First-principles data

With hybrid DFT (HSE06), we obtain for CsKS2 in P63/mmc a theoretical band gap of 2.5 eV. Calculations on LaRbS2 in R-3m with r2SCAN+rVV10 yield a density of 3.95 g/cm³, an energy above competing phases of -144 meV/atom and a cohesive energy of 4.99 eV/atom. With DFT (r2SCAN), we obtain for NaRu6P4 in P-6m2 a formation energy of -0.5 eV per atom. With DFT (PBEsol), we obtain for SnNiCe in Pnma a volume of 20 Å³ per atom. As measured, SnNiCe (Pnma) has a volume of 21.77 Å³/atom (diffraction). With DFT (r2SCAN), we obtain for Mo2ScCsO8 in P-3m1 a formation energy of -2.6 eV per atom. Calculations on TiInAsO6 in P312 with DFT (r2SCAN) yield a formation energy of -2.1 eV per atom. With r2SCAN+rVV10, we obtain for the Yb3SiO (011) surface in Pnma a surface energy of 1.4 J/m². With PBEsol, we obtain for Al2O3: α-Al2O3 with 1 C, 1 N and 1 O added, and 2 Al removed, in charge state −1, structure 6a9777 an energy from the start of -0.20 eV. With hybrid DFT (HSE06), we obtain for portlandite (CaO2H2) a theoretical band gap of 6.1 eV. With DD-RSH-CAM with spin-orbit coupling, we obtain for normal spinel ZnLi2Cl4 a theoretical excess of the least direct gap over the band gap by DD-RSH-CAM of 0.00 eV. Calculations on Nb3Sb4Te3 in Im-3m with DFT (r2SCAN) yield a net magnetic moment of 0.0 μB per atom. Calculations on HfCuSi in Pnma with DFT (r2SCAN) yield a volume of 15 Å³ per atom.